DFT results

formula & symmetry & case & theory & remark & result & observed \\
\hline
GaO$_{3}$Sc & R32, rhombohedral & - & DFT (PBEsol) & - & formation energy -2.75 eV/atom & - \\
zinc-blende InP & F-43m & - & hybrid DFT (HSE06) & - & computed smallest direct gap 1.034 eV & band gap = 1.34 eV (zincblende, 300 K, direct) \\
CTiO4 & Cmmm & - & hybrid DFT (HSE06) & - & computed band gap 1.04 eV & - \\
cubic barium titanate & - & (001) in-plane biaxial strain of -1.2% & DFT (PBE) & - & energy relative to the unstrained cell 3.853 meV/atom; mean in-plane stress, positive in tension -3.961 GPa & - \\
Hg$_{2}$SSe & Cm, monoclinic & - & PET-OMAD-S (machine-learned potential) & - & volume 27.0 Å³/atom & - \\
N$_{4}$NbTi$_{3}$ & Cmmm, orthorhombic & cell parameters taken from Zr$_{3}$NbN$_{4}$ & DFT (PBEsol) & - & mean distance to the nearest neighbour 2.242 Å; mean distance from the Ti site to its 6 nearest neighbours 2.246 Å & - \\
Cl$_{2}$CsCu & Cmcm, orthorhombic & - & DFT (PBEsol) & - & lowest optical phonon at the zone centre (negative if imaginary) -81.64 cm⁻¹ & - \\
zinc-blende AlAs & F-43m & -1.5% uniaxial strain along [111] & HSE06@PBE & - & computed smallest direct gap 2.725 eV & unstrained AlAs (F-43m): smallest direct gap = 3.1 eV \\
K2ThF6 & P-62m & - & DFT (PBEsol) & without LO-TO splitting & highest zone-center phonon 442 cm-1 & - \\
Mo6GaAs & Pm-3 & - & PET-OMAD-S (machine-learned potential) & - & formation energy -0.16 eV/atom & - \\
Al$_{2}$LuO$_{6}$Y & P-3m1, trigonal & (0001) in-plane biaxial strain of -1% & DFT (PBE) & - & strain normal to the (0001) plane 1.022 % & - \\
antifluorite lithium telluride & - & P = 6 GPa & DFT (PBE) & without LO-TO splitting & highest zone-center phonon 367 cm-1 & - \\
Ga$_{2}$SeTe & - & freestanding sheet & DFT (r2SCAN) & - & lattice constant a 3.934 Å; mean distance to the nearest neighbour 2.504 Å; height between the outermost atoms 4.843 Å; shortest distance from Te to its first shell of neighbours 2.629 Å; longest distance from Te to its first shell of neighbours 2.629 Å & - \\
NbO$_{6}$ScSr$_{2}$ & P4/mmm, tetragonal & - & SevenNet-0 (machine-learned potential) & - & volume 13.8 Å³/atom & - \\
TbTe (terbium monotelluride) & P-6m2, hexagonal & cell parameters taken from ZrTe & DFT (PBE) & - & mean distance to the nearest neighbour 2.930 Å; mean distance from the Tb site to its 6 nearest neighbours 2.930 Å & - \\
MgS$_{2}$Sn & - & freestanding sheet, +4% uniaxial strain along the shortest lattice vector & DFT (LDA) & doubtful & ionization potential 6.17 eV & - \\
HfN$_{2}$Nb & P-6m2, hexagonal & +2% strain along [11-20], no Poisson relaxation & SevenNet-0 (machine-learned potential) & - & energy relative to the unstrained cell 5.050 meV/atom; uniaxial stress, positive in tension 7.162 GPa & - \\
ZnO (zinc oxide) & F-43m, cubic & under uniaxial strain of -1.5% in the [111] direction & PET-OMat-S (machine-learned potential) & - & energy relative to the unstrained cell 1.393 meV/atom; uniaxial stress, positive in tension -2.385 GPa & - \\
MnNiAl2 & P4/mmm & - & DFT (PBEsol) & - & density of states within about 0.2 eV of the Fermi level 0.571 states/eV per atom; mean Fermi velocity 3.495 10⁵ m/s; spin polarisation near the Fermi level -42.49 %; largest spin moment on one atom 1.096 μB & - \\
KLiO$_{6}$Ta$_{2}$ & R32, rhombohedral & - & DFT (PBEsol) & - & lowest optical phonon at the zone centre (negative if imaginary) -155.1 cm⁻¹ & - \\
H$_{4}$HfV$_{2}$ & I4$_{1}$/a, tetragonal & under biaxial strain of +2% in the (100) plane, other dimensions fixed & DFT (PBE) & doubtful & energy relative to the unstrained cell 7.112 meV/atom & - \\
OPb$_{4}$Sb$_{2}$ & I4/mmm, tetragonal & - & DFT (PBE) & - & volume 29.8 Å³/atom & - \\
TaNbP2 & P3m1 & - & SevenNet-0 (machine-learned potential) & doubtful: it relaxed to a cell whose proportions differ from the given one's by over 8% & lowest optical phonon at the zone centre (negative if imaginary) -39.32 cm⁻¹ & - \\
NiSi (nickel monosilicide) & F-43m, cubic & - & MACE-MPA-0 (machine-learned potential) & - & volume 17.1 Å³/atom & NiSi (Pnma): volume = 12.10 Å³/atom (diffraction) \\
Si$_{4}$TaW & Pmma, orthorhombic & - & SevenNet-0 (machine-learned potential) & - & formation energy -0.35 eV/atom & - \\
HfO$_{6}$Sr$_{2}$Zr & P4/mmm, tetragonal & - & DFT (PBEsol) & doubtful & hole mass (harmonic mean over directions) 1.218 m_e & - \\
ZnTe (zinc telluride) & F-43m, cubic & - & PW91 & - & volume 29.3 Å³/atom & volume = 28.22 Å³/atom (diffraction) \\
A15 V3Si & Pm-3n & +0.5% biaxial strain in the (111) plane & DFT (r2SCAN) & - & density of states within about 0.2 eV of the Fermi level 1.428 states/eV per atom; energy relative to the unstrained cell 0.459 meV/atom; mean in-plane stress, positive in tension 1.305 GPa & - \\
Br$_{5}$Cd$_{2}$ClFe & P3m1, trigonal & (0001) in-plane biaxial strain of -0.75% & rVV10 & - & magnetic moment 0.44 μB/atom & - \\
ScTaO$_{4}$ (scandium tantalate) & P2$_{1}$, monoclinic & - & SevenNet-0+D3(BJ) (machine-learned potential) & - & volume 10.9 Å³/atom & - \\
B1 barium telluride & - & - & DFT (r2SCAN) & - & volume 44.0 Å³/atom & volume = 42.62 Å³/atom (diffraction) \\
N$_{5}$Ti$_{4}$Zr & I4/m, tetragonal & (001) in-plane biaxial strain of -1% & MACE-MPA-0 (machine-learned potential) & - & energy relative to the unstrained cell 3.730 meV/atom; mean in-plane stress, positive in tension -5.980 GPa & - \\